First-principles data

elemental iron (space group Fm3̄m) / PBE (remark: doubtful) / volume 10.3 Å³/atom [experiment: volume = 11.58 Å³/atom (diffraction)]
TaNbSe8 (space group P422), +2.4% biaxial strain in the (001) plane / PET-OMAD-S (machine-learned potential) / volume 22.9 Å³/atom